Calculated properties

rhombohedral Ga₂Ti₅O₃ (R3m, no. 160) was studied in r2SCAN, where its theoretical energy gap equals 0.0 eV.

Within r2SCAN, tetragonal Li₂MgZn₂Sn₂S₈ (P-4, no. 81) is found to have a theoretical energy gap of 2.2 eV.

Within optB86b-vdW, AlS2 (P-4m2) is found to have a theoretical energy gap of 0.0 eV.

Within HSE06, tetragonal Rb₂CdSiTe₄ (I-42m, no. 121) is found to have a theoretical energy gap of 2.0 eV.

Within r2SCAN, tetragonal LiSr₂IrO₆ (I4/m, no. 87) is found to have a theoretical energy gap of 0.0 eV.

Within r²SCAN+rVV10, trigonal H₂Si₂C₂O (P-3m1, no. 164) is found to have a theoretical energy gap of 3.9 eV.

Within r2SCAN, monoclinic V₃Ni₉Cu₂Zn₂ (P2₁/m, no. 11) is found to have a theoretical energy gap of 0.0 eV.

Within HSE06, hexagonal YInS₂ (P6₃/mmc, no. 194) is found to have a theoretical energy gap of 1.4 eV.

trigonal Nb₆Si₂O₁₁ (P-3m1, no. 164) was studied in r2SCAN, where its theoretical energy gap equals 0.4 eV.

Within HSE06, tetragonal Li₂CaSiO₄ (I-42m, no. 121) is found to have a theoretical energy gap of 7.2 eV.

NbGa2 (Pnma) was studied in r2SCAN, where its theoretical energy gap equals 0.0 eV.

Within HSE06, trigonal ordered WTe₀.₅S₁.₅ (P3m1, no. 156) is found to have a theoretical energy gap of 0.8 eV.

Within HSE06, trigonal CoNiAlSi₂ (P3m1, no. 156) is found to have a theoretical energy gap of 0.0 eV.

hexagonal LiTaO₂ (P6₃/mmc, no. 194) was studied in HSE06, where its theoretical energy gap equals 2.7 eV.

monoclinic Co₃Au₃HgSn₄ (C2/m, no. 12) was studied in r2SCAN, where its theoretical energy gap equals 0.0 eV.

Within r2SCAN, NaAg3O4 (Pmmm) is found to have a theoretical energy gap of 0.0 eV.

cubic Ca₃Sc₂Si₃O₁₂ (Ia-3d, no. 230) was studied in HSE06, where its theoretical energy gap equals 6.0 eV.

MgHgO2 (R-3m) was studied in HSE06, where its theoretical energy gap equals 3.2 eV.

trigonal CuScHf₂N₄ (P-3m1, no. 164) was studied in HSE06, where its theoretical energy gap equals 1.9 eV.

hexagonal RaSnO₃ (P6₃/mmc, no. 194) was studied in HSE06, where its theoretical energy gap equals 2.9 eV.

hexagonal Zr₂SiAs (P6₃/mmc, no. 194) was studied in r2SCAN, where its theoretical energy gap equals 0.0 eV.

tetragonal MnGa₂Se₄ (I-4, no. 82) was studied in HSE06, where its theoretical energy gap equals 2.7 eV. In the lab, it shows a band gap of 2.67 eV (defective chalcopyrite, single crystal, 0 K, temperature-dependent optical absorption).

monoclinic V₂O₅ (C2/m, no. 12) was studied in HSE06, where its theoretical energy gap equals 3.8 eV. Experimentally, V2O5 (Pmmn) has a band gap of 2.06 eV (powder, diffuse reflectance).

Within optB86b-vdW, rhombohedral ZrP₂Se₆ (R3, no. 146) is found to have a theoretical energy gap of 1.4 eV.

InGaTe2 (R3m) was studied in HSE06, where its theoretical energy gap equals 0.9 eV.

Within HSE06, orthorhombic ordered GeTe₀.₂₅Se₀.₇₅ (Pmn2₁, no. 31) is found to have a theoretical energy gap of 0.9 eV.

Within r²SCANh, orthorhombic EuSc₂₂HfTe₁₂S₂₄ (Pmm2, no. 25) is found to have a theoretical energy gap of 0.8 eV.

Within HSE06+D3, tetragonal CsGaAl₂As₂Te₂ (P4₂/mmc, no. 131) is found to have a theoretical energy gap of 1.6 eV.

Within HSE06, fluorite EuF₂ is found to have a theoretical energy gap of 2.6 eV.

Within HSE06, monoclinic ordered Sn₀.₂₅Ge₀.₇₅Se (Pm, no. 6) is found to have a theoretical energy gap of 1.2 eV.

tetragonal ThP₂S₆ (P4₂/m, no. 84) was studied in HSE06, where its theoretical energy gap equals 3.5 eV.

orthorhombic Y₂Pt₅Ga₄ (Pnnm, no. 58) was studied in r2SCAN, where its theoretical energy gap equals 0.0 eV.